| crystal | space group | functional | formation energy [eV atom⁻¹] | experiment |
|---|---|---|---|---|
| IrGe | Pnma | PET-MAD-S 1.6 (machine-learned potential) | -0.3 | formation enthalpy -66.21 kJ/mol (direct synthesis calorimetry) |